C13H11Br2N2Sb (Cm), under an applied pressure of 4 GPa; r2SCAN; lattice constant a 7.188 Å; lattice constant c 5.136 Å; density 2.661 g/cm³; mean distance to the nearest neighbour 1.274 Å; shortest distance from N to its first shell of neighbours 1.329 Å; longest distance from N to its first shell of neighbours 1.349 Å [observed: C13H11Br2N2Sb (Cm): a = 7.781, b = 16.546, c = 5.573 Å (single crystal, 120 K, single-crystal X-ray diffraction, on the paper's own axes)]